r²SCAN run on PtCs2I6 (Fm-3m) finished: computed smallest valence-to-conduction band gap at the same k-point = 0.768 eV [experiment: band gap = 1.3 eV (powder, experimental gap)]
PBEsol run on ullmannite (NiSbS) finished: near-Fermi-level density of states (DOS, window half-width ≈ 0.4 eV) = 0.454 states/eV per atom
rev-vdW-DF2 run on GeSe2 (P-3m1), phosphorus substitutional on selenium, 12.5% P substitution finished: near-Fermi-level density of states (DOS, window half-width ≈ 0.4 eV) = 0.279 states/eV per atom
r²SCAN run on Al6AgAuLa2 (P4mm) finished: near-Fermi-level density of states (DOS, window half-width ≈ 0.4 eV) = 0.257 states/eV per atom
PBE+D3(BJ) run on (0001)-oriented α-quartz SiO2 surface (P3221), 9.2-Å-thick slab finished: conduction band minimum below the vacuum level = 4.88 eV [experiment: SiO2 (amorphous): electron affinity = 0.9 eV (298 K)]
vdW-DF2 run on Hf5ZrN6 (P2/m), neutral O interstitial, 24-atom cell finished: near-Fermi-level density of states (DOS, window half-width ≈ 0.4 eV) = 0.266 states/eV per atom
SevenNet-l3i5 (machine-learned potential) run on In2SeS (P-3m1) (remark: doubtful: it includes the strain energy of another functional's geometry) finished: ΔHf = -0.51 eV/atom
optB88-vdW run on MoTaSe4 (P-6m2), neutral selenium vacancy (next to 3 Mo), (0001)-oriented, in-plane biaxial strain of -0.75%, supercell size 24 atoms finished: near-Fermi-level density of states (DOS, window half-width ≈ 0.4 eV) = 0.474 states/eV per atom